Simulation summary

Within DFT (PBEsol), orthorhombic Lu₃SeP₂ [Immm] is found to have a Debye temperature from elastic wave velocities of 329.4 K.
Within GFN1-xTB (tight binding), rhombohedral GeSi₇C₂ [R3m] (-1% isotropic strain within the (0001) plane) is found to have a density of electronic states g(E) within roughly 0.2 eV on either side of the Fermi level of 0.076 states/eV per atom, an elastic strain energy of 2.251 meV/atom and a half-trace of the in-plane stress tensor (compression negative) of -1.935 GPa.
Within DFT (PBEsol), LuNbO4 [I41/amd] (at 6 GPa) (remark: without LO-TO splitting) is found to have a highest phonon wavenumber at q = 0 (without LO–TO splitting) of 938 cm⁻¹.
Within r2SCAN meta-GGA, rhombohedral Mg₂IrCu₃ [R3̄m] is found to have a density of electronic states g(E) within roughly 0.4 eV on either side of the Fermi level of 0.418 states/eV per atom.
Cu2MgSiSe2Te2 [C2] was studied in DFT (PBEsol), where its formation energy from the elements equals -0.4 eV atom⁻¹.
Within HSE06 hybrid DFT, hexagonal HfCuSn [P6₃mc] (uniaxial strain ∥ [11̄00]: +2%) is found to have a mean atomic volume of 19 Å³ per atom.
Within rVV10, PdSeO3 [P21/m] (-1.6% biaxial strain in the (001) plane) is found to have a lowest zone-centre optic mode frequency (negative when imaginary) of 96.07 cm⁻¹.
La4Ni2Zn2BC [I4/mmm] was studied in HSE06 hybrid DFT, where its formation energy from the elements equals -0.2 eV atom⁻¹.
Within r2SCAN meta-GGA, Ti5TaAu2 [P-4m2] is found to have a mass per unit volume of 10.18 g/cm3, a nearest-neighbor distance averaged over all atoms of 2.618 Å, a unit-cell edge length a of 5.095 Å, a c of 5.118 Å and an average Ta-site bond length (14 nearest neighbors) of 2.964 Å.
Within DD-r²SCANH+SOC, hexagonal Ga₂TeSe [P6̄m2] (uniaxial strain ∥ [112̄0]: -2.4%) is found to have a calculated smallest valence-to-conduction band gap at the same k-point of 1.250 eV. Experimentally, GaTe0.5Se0.5 (alloy, monoclinic, C2/m) has a band gap of 1.8 eV (nanostructure, photoluminescence).
Within HSE06 hybrid DFT, Sc2InN [C2/m] is found to have a mean atomic volume of 17 Å³ per atom.
tetragonal LaAg₂Ga₂ [I4/mmm] was studied in r2SCAN meta-GGA (remark: without LO-TO splitting), where its highest phonon wavenumber at q = 0 (without LO–TO splitting) equals 219 cm⁻¹.